rutile FeF2; PET-OMat-S (machine-learned potential); modulus of rigidity (Hill average) 33.15 GPa; Young's modulus (Voigt–Reuss–Hill average) 88.91 GPa; ν_VRH 0.341; longitudinal sound velocity v_l (polycrystalline) 5.815 km/s; transverse sound velocity v_t of the polycrystalline aggregate 2.858 km/s; Debye temperature from elastic constants 408.5 K; vs measured: Debye temperature = 298 K
MnFe2CoNi8 (space group C2/m, No. 12), under uniaxial strain of +2% in the [100] direction, other dimensions fixed; DFT-PBE; net magnetization 1.3 μ_B/atom
HfZr3AlN3 (space group P-6m2, No. 187); DFT (r2SCAN); atomic volume 14 Å³/atom
ScIn2YN4 (space group P3m1, No. 156); DFT (LDA); atomic volume 15 Å³/atom
Cs3Bi (space group Fm-3m, No. 225); LDA (VWN); computed minimum direct energy gap 0.712 eV
NbSn2 (space group Fddd, No. 70), uniaxially strained by +1% along [010]; DFT (LDA); unit cell dimension a 5.581 angstrom; lattice constant b 9.829 angstrom; c-axis length 18.85 angstrom; density 8.486 g/cc; average nearest-neighbor distance ⟨d_NN⟩ 2.854 angstrom; min. Nb–1NN distance 2.826 angstrom; vs measured: NbSn2 (Fddd): a = 5.648, b = 9.86, c = 19.127 Å (diffraction, on the paper's own axes); unstrained NbSn2 (Fddd): density = 8.08 g/cm³
CdZnSn2O6 (space group R3, No. 146); RPBE+D3; atomic volume 13 Å³/atom
CdMnS2 (space group Cm, No. 8), uniaxially strained by +1.2% along [100]; DFT-PBE; net magnetization 0.0 μ_B/atom
AlCd2InO5 (space group P63/mmc, No. 194); DFT (r2SCAN); density 6.013 g/cc; average nearest-neighbor distance ⟨d_NN⟩ 2.111 angstrom; unit cell dimension a 3.409 angstrom; c-axis length 24.51 angstrom; average Al-site bond length (6 nearest neighbors) 2.137 angstrom
Li3N (space group P6/mmm, No. 191), +3% equibiaxial strain in (10-10); PET-MAD-S 1.6 (machine-learned potential); total energy per atom referenced to zero strain 7.898 meV atom⁻¹; average of the two in-plane principal stresses (tension taken as positive) 3.682 GPa
Cd3MgSn2O8 (space group Pm, No. 6); DFT-PBEsol; electron band mass 0.18 m_e
SnSi2S6 (space group C2, No. 5); DFT-PBE (remark: without LO-TO splitting); top zone-centre optical mode 522 1/cm
damiaoite (PtIn2), at 4 GPa; DFT (r2SCAN); frequency of the lowest Γ-point optical mode (negative values denote imaginary frequencies) 146.6 1/cm
K2TaNbO6 (space group Pm, No. 6); MACE-MPA-0 (machine-learned potential); atomic volume 13 Å³/atom
zincblende AlAs (space group F-43m, No. 216), +1.5% equibiaxial strain in (001); DFT-PBEsol; density 3.639 g/cc; average nearest-neighbor distance ⟨d_NN⟩ 2.472 angstrom; min. Al–1NN distance 2.472 angstrom; longest Al bond length in the first coordination shell 2.472 angstrom; strain component in the direction normal to (001) -1.547 %; vs measured: unstrained AlAs (zincblende, F-43m): density = 3.76 g/cm³ (calculated from lattice parameter)
ZrTiCu2 (space group Pmma, No. 51); PET-OMat-S (machine-learned potential); atomic volume 16 Å³/atom